DFT results

Compound & Symmetry & System & Theory & Remark & Result & experiment \\
\hline
alpha-Si3N4 & P31c & - & PET-OMAD-S (machine-learned potential) & - & V/N 10.5 Å^3/atom & volume 10.49 Å³/atom (diffraction) \\
monoclinic MgNb$_2$O$_6$ & C2/m & - & MACE-MPA-0 (machine-learned potential) & - & arithmetic mean of the Voigt and Reuss shear moduli 43.17 GPa; isotropic Young's modulus in the Voigt–Reuss–Hill (VRH) scheme 113.3 GPa; ν$_{VRH}$ 0.313; longitudinal sound velocity v$_l$ (polycrystalline) 6.036 km s⁻¹; transverse acoustic velocity v$_T$ in polycrystalline form 3.151 km s⁻¹; θ$_D$ from the mean sound velocity 446.5 K & - \\
NiRh3Al6 & Amm2 & - & DFT (LDA) & doubtful: it includes the strain energy of another functional's geometry & formation enthalpy -0.79 eV atom⁻¹ & - \\
tetragonal NbPdZn$_2$ & P4/mmm & - & DFT-PBEsol & doubtful: it relaxed to a cell whose proportions differ from the given one's by over 8% & elastic stiffness c13 151.3 GPa; elastic stiffness c33 170.8 GPa; elastic stiffness c44 105.5 GPa; free-carrier plasma energy averaged over all directions 5.065 eV; intraband plasma energy for polarisation parallel to the basal plane 5.433 eV; c-axis unscreened plasma energy 4.236 eV & - \\
tetragonal K$_2$O & P4$_2$/mnm & - & DFT-r2SCAN & - & formation enthalpy -1.12 eV atom⁻¹ & K2O (Fm-3m): formation enthalpy -1.249 eV/atom (298 K) \\
VPt2 & Cmcm & - & MACE-MPA-0 (machine-learned potential) & - & lowest q = 0 optical phonon frequency ν$_{opt}$ (minus sign if imaginary) 72.34 cm-1 & - \\
hexagonal CCoN$_2$ & P6$_3$/mmc & ε$_{biax}$ = -1% in the (0001) plane & r2SCAN+rVV10 & - & V/N 8.6 Å^3/atom & - \\
rhombohedral ordered PbS$_{0.8}$Te$_{0.2}$ & R$\bar{3}$m & ε$_{biax}$ = +1% in the (11$\bar{2}$0) plane & PBE0 & - & V/N 28.4 Å^3/atom & - \\